Computed values

Heusler SnCo₂Ti (Fm-3m) was studied in PBEsol, where its density equals 8.719 g/cm³, its mean distance to the nearest neighbour equals 2.601 Å, its lattice constant a equals 6.006 Å and its mean distance from Ti to its 8 nearest neighbours equals 2.601 Å. As measured, it has a density of 8.49 g/cm³ (AlCu2Mn type, X-ray density) and a = 6.06 Å (diffraction).

A sheet of Ag2BrI (two layers, turned 180°, I over Br) was studied in LDA (remark: doubtful), where its electron affinity equals 5.16 eV.

Within HSE06, trigonal niobium subcarbide (Nb₂C) (P-3m1) is found to have a volume of 13.9 Å³/atom.

Within MS2, TaRh (P4/mmm) is found to have a calculated band gap of 0.00 eV. In the lab, TaRh (phase not stated) shows a band gap of 0 eV (a metal, no gap).

Within PBEsol, trigonal Zn₂Cs₂AsP (P-3m1) (periodic 2/2 multilayer) is found to have a formation energy of -0.40 eV/atom.

cubic HoOH (F-43m) was studied in MACE-MPA-0 (machine-learned potential), where its longitudinal speed of sound in a polycrystal equals 5.229 km/s, its transverse speed of sound in a polycrystal equals 2.893 km/s and its elastic Debye temperature equals 422.5 K.

Within MACE-MPA-0 (machine-learned potential), VPt (P4/mmm) is found to have a formation energy of -0.56 eV/atom.

monoclinic Al₃PtCu (P2/c) (periodic 2/2 multilayer) was studied in MACE-MPA-0 (machine-learned potential), where its formation energy equals -0.59 eV/atom.

Within r2SCAN, orthorhombic AgCuAuS₂ (Pmmn) (periodic 2/2 multilayer) (remark: doubtful: this method may have relaxed the cell to another structure than the given one) is found to have a density of states within about 0.4 eV of the Fermi level of 0.212 states/eV per atom.

rhombohedral BiRu₃Ti₂Sb (R3m) (periodic 1/1 multilayer) was studied in r2SCAN, where its density equals 9.981 g/cm³, its mean distance to the nearest neighbour equals 2.635 Å, its lattice constant a equals 4.440 Å, its lattice constant c equals 21.33 Å, its mean distance from Sb to its 11 nearest neighbours equals 2.904 Å and its mean distance from Bi to its 11 nearest neighbours equals 2.878 Å.

Within r2SCAN, triclinic Pb₂AuPdY₄ (P-1) (periodic 2/2 multilayer) is found to have a mean distance from Au to its 9 nearest neighbours of 3.128 Å.

Within WC, SrMgCoGa2 (P4/mmm) (remark: doubtful: it includes the strain energy of another functional's geometry) is found to have a formation energy of -0.29 eV/atom.

tetragonal PbBa₈GeP₂ (P4/mmm) (periodic 1/1 multilayer) was studied in r2SCAN, where its formation energy equals -0.83 eV/atom.

Within PBEsol, monoclinic RuMnAs₄ (P2/m) is found to have a formation energy of -0.33 eV/atom.

Within SevenNet-l3i5 (machine-learned potential), tetragonal GaAlCo₂Rh₂Mn₂ (P-4m2) (periodic 1/1 multilayer) is found to have a bulk modulus of 158 GPa.

CsCl-type AlPd was studied in r2SCAN, where its volume equals 14.2 Å³/atom.

tetragonal Pt₂TaMg (P4/mmm) was studied in PBEsol, where its volume equals 15.7 Å³/atom.

tetragonal SnInCo (P4/mbm) (periodic 1/1 multilayer) was studied in r2SCAN, where its calculated band gap equals 0.00 eV.

Within HSE06+D3, a 2D sheet of lutetium oxide bromide (LuOBr) is found to have a calculated smallest direct gap of 5.294 eV.

Within PBEsol+DMFT, tetragonal TiPrGe (P4/nmm) (remark: 4f levels left out) is found to have a calculated band gap of 0.00 eV.

fluorite-type stannic oxide was studied in PBEsol, where its formation energy equals -1.51 eV/atom. Measurements on SnO2 (rutile, P42/mnm) find a formation enthalpy of -138.8 kcal/mol.

Within LAK, orthorhombic BiLuYO₂ (Cmmm) (periodic 1/1 multilayer) is found to have a density of states within about 0.4 eV of the Fermi level of 0.113 states/eV per atom.

A 2D sheet of In₂SeS was studied in r2SCAN+D3(BJ), where its lattice constant a equals 3.939 Å, its mean distance to the nearest neighbour equals 2.584 Å and its height between the outermost atoms equals 5.238 Å.

K2Rh2SeS3 (Cm) was studied in PBEsol, where its hole mass (harmonic mean over directions) equals 1.269 m_e.

Within PET-MAD-S 1.6 (machine-learned potential), orthorhombic W₂TiTa (Pmma) (periodic 4/4 multilayer) is found to have a volume of 16.4 Å³/atom.

Within r2SCAN, Cu3Ag3In2 (R-3m) (2 + 2 superlattice) is found to have a volume of 16.3 Å³/atom.

CoNiCu2 (Imm2) was studied in r2SCAN (remark: doubtful: it includes the strain energy of another functional's geometry), where its formation energy equals 0.09 eV/atom.

inverse Heusler CoMn₂Si was studied in PBEsol, where its density of states within about 0.4 eV of the Fermi level equals 0.713 states/eV per atom, its spin polarisation near the Fermi level equals 70.80 % and its largest spin moment on one atom equals 2.478 μB.

Within r2SCAN, tetragonal RuNiSrGe₂ (I-4m2) is found to have a density of states within about 0.4 eV of the Fermi level of 0.394 states/eV per atom.

trigonal MoWP₂Br₂ (P3m1) was studied in HSE06+D3(BJ), where its calculated band gap equals 0.51 eV.

tetragonal GaAuTa₄ (I422) was studied in MACE-MPA-0 (machine-learned potential), where its elastic constant C44 equals 61.16 GPa, its highest zone-centre vibration of the computed cell equals 224.2 cm⁻¹, its Poisson's ratio (Hill average) equals 0.399, its longitudinal speed of sound in a polycrystal equals 4.346 km/s, its transverse speed of sound in a polycrystal equals 1.781 km/s and its elastic Debye temperature equals 230.9 K.

cubic PbW₃ (Pm-3n) was studied in optPBE-vdW, where its formation energy equals 0.85 eV/atom.